Benchmark for C14H18F6N2O2 (P-1)

Volume
- calculated, r²SCAN+rVV10: 8.5 Å³/atom
- expt.: 8.96 Å³/atom (105 K, diffraction)